GeSi2N4 (space group Pm), +2% uniaxial strain along [010] | GFN1-xTB (tight binding) | computed band gap Eg: 3.6 eV
CdZnS₂ (space group P3m1), keeping the CdZnSe₂ lattice | DFT (PBEsol) (remark: without LO-TO splitting) | highest Γ-point phonon frequency: 263 cm⁻¹
water (space group C222₁) | PBE+D3(BJ) | volume: 9 Å³/atom; vs experiment: volume 8.13 Å³/atom (diffraction)
Li₆BiAs (space group P4/mmm) | r2SCAN meta-GGA (remark: doubtful) | lowest ω_opt(Γ) (< 0 if imaginary): 32.48 cm⁻¹
ε-FeSi-type nickel monosilicide, -3% [111] uniaxial strain | DFT (PBE) (remark: doubtful: the k-mesh, or the interpolation on it, may be too coarse) | D(E) averaged from about 0.2 eV below to about 0.2 eV above EF: 0.341 states/eV per atom
InB₇N₈ (space group Amm2) | PBE0@PBE | computed band gap Eg: 3.1 eV
Ni₈GeSi₇ (space group Pm) | GFN1-xTB (tight binding) (remark: doubtful: it relaxed to a cell whose proportions differ from the given one's by over 8%) | volume: 14 Å³/atom
lead iron tantalate (space group P4/mmm), under biaxial strain of +0.8% in the (001) plane | DFT (PBEsol) (remark: not the ground state) | ε⊥ (normal to the (001) plane): -0.881 %